Computed values

1. Ag2In2SeTe3 (C2): PBEsol+D3 calculated E_gap (HOMO-LUMO) 0.071 eV
2. iron tantalum sulfide FeTa2S6 (C2/m, No. 12), neutral Ta vacancy, cell size N_atoms = 27: r2SCAN+rVV10 mean outward relaxation of the nearest neighbours around the defect -0.098 Å, maximum atomic displacement in the host lattice 1.531 Å
3. PbSn3Se4 (Pm): rev-vdW-DF2 (remark: doubtful) m_e* 0.20 m_0
4. hafnium carbide Hf4C3 (R-3m, No. 166), (10-11) facet, 11.3 Å slab: GGA-PBEsol mean density of states in a window of roughly ±0.2 eV centred on E_F 0.686 states/eV per atom
5. CaInGe (P63/mmc), neutral In vacancy, 36-atom cell: LDA mean density of states in a window of roughly ±0.4 eV centred on E_F 0.238 states/eV per atom
6. hafnium tantalum silicide Hf2Ta3Si4 (P21/c, No. 14): GGA-PBEsol lowest optical-branch frequency at the BZ center (negative for an imaginary mode) 100.2 cm^-1
7. fcc Pt: r²SCAN volume per atom 15.3 Å^3/atom; vs measured: volume 15.09 Å³/atom (diffraction)
8. Ag4Sn intermetallic (I4/m, No. 87), (101) facet, 10.6 Å slab: GGA-PBEsol mean density of states in a window of roughly ±0.2 eV centred on E_F 0.286 states/eV per atom
9. LaPtSiGe (Amm2, No. 38): r²SCAN mean density of states in a window of roughly ±0.4 eV centred on E_F 0.337 states/eV per atom, mixing enthalpy with respect to Cmcm LaPtSi2 and Cmcm LaPtGe2 9.534 meV/atom
10. CrCo2Zn2 intermetallic (I4/mmm, No. 139), neutral Cr vacancy, cell size N_atoms = 25: r²SCAN mean outward relaxation of the nearest neighbours around the defect -0.099 Å, maximum atomic displacement in the host lattice 0.111 Å
11. barium calcium zinc telluride BaCaZnTe3 (Cmcm, No. 63), neutral antisite Ba on the Ca sublattice, relative to the pure elements, supercell of 36 atoms: HSE06 E_form 0.02 eV
12. V2MoSe6 (C2/m), sheet, 1 layer: r2SCAN+D3(BJ) vacuum work function 5.32 eV
13. indium gallium telluride InGa4Te7 (Pmn21, No. 31), neutral antisite Ga on the Te sublattice (site 4 of 4), cell size N_atoms = 24: PBEsol+D3(BJ) calculated widest band gap in the vicinity of the Fermi level 0.420 eV, calculated E_gap (HOMO-LUMO) 0.000 eV
14. Ag3AuGeSb3 (P4/mmm, No. 123): r²SCAN formation energy per atom 0.22 eV per atom
15. Sn2Ge3S2Se3 (Cm), (010) surface, 4.0 Å film: HSEsol calculated minimum vertical band gap 1.662 eV
16. K2LiInAs2 (Cmce), (010) surface, 7.8 Å film: TM calculated band gap 0.66 eV
17. SrMg6La5 intermetallic, (001)-oriented film, film thickness ~8 Å, {110}-oriented with respect to the parent cubic axes, Lu in place of the outermost La: HSE06 (remark: doubtful) mean density of states in a window of roughly ±0.2 eV centred on E_F 0.761 states/eV per atom
18. lanthanum tantalum germanide LaTaGe (P4/nmm, No. 129): MACE-MPA-0 (machine-learned potential) lowest optical-branch frequency at the BZ center (negative for an imaginary mode) 69.44 cm^-1
19. Hf3Zr3GaBi2 (P-62m), neutral Zr vacancy, 27-atom cell: r²SCAN mean density of states in a window of roughly ±0.4 eV centred on E_F 0.546 states/eV per atom
20. Ba3Pb5 intermetallic (Cmcm, No. 63): vdW-DF3-opt1 mean density of states in a window of roughly ±0.4 eV centred on E_F 0.511 states/eV per atom
21. beryllium zinc sulfide BeZnS2 (Pmn21, No. 31), (010) facet, 14.5 Å slab: TASK valence band maximum below the vacuum level 6.25 eV
22. rubidium copper selenide RbCu4Se3 (P4/mmm, No. 123), Zn substitutional on Cu, 1/16 substitution: HSE06 energy of substitution -1.01 eV
23. hafnium titanium nickel silicide HfTiNi2Si2 (Amm2, No. 38): SevenNet-l3i5 (machine-learned potential) (remark: doubtful: it relaxed to a cell whose proportions differ from the given one's by over 8%) volume per atom 14.4 Å^3/atom
24. Mg2CdZnSe4 (P3m1), neutral Cd vacancy, 32-atom cell: AK13 (remark: doubtful: the moment doesn't fit the electron count, so bands are partly filled on this k-mesh) total magnetic moment per cell 1.553 μ_B, largest on-site spin moment 0.262 μ_B